According to PET-OMat-S (machine-learned potential), the Mo-Ir-Zn compound MoIr2Zn (No. 123) has an average volume per atom of 14.6 Å^3/atom. According to rVV10, the Ta-Al-Pb compound Ta2Al3Pb (No. 69) has an average volume per atom of 22.9 Å^3/atom. At the r²SCAN-L level, the Ta-W compound Ta2W7 (No. 164) shows an average volume per atom of 16.5 Å^3/atom. At the LDA level, CdSbP (I212121) shows an average volume per atom of 24.5 Å^3/atom. According to r²SCAN, the vanadium molybdenum silicide V5MoSi2 (No. 115) has an average volume per atom of 13.1 Å^3/atom. At the HSE06+D3(BJ) level, InGeTe3 (P-31m) shows an average volume per atom of 29.6 Å^3/atom. At the PET-OMat-S (machine-learned potential) level, Ir (R-3m) shows an average volume per atom of 14.6 Å^3/atom. Experiment gives Ir (Fm-3m) a volume of 14.15 Å³/atom (diffraction). At the HSE06 level, the Cu-Ag compound Cu3Ag (No. 187) shows an average volume per atom of 13.7 Å^3/atom.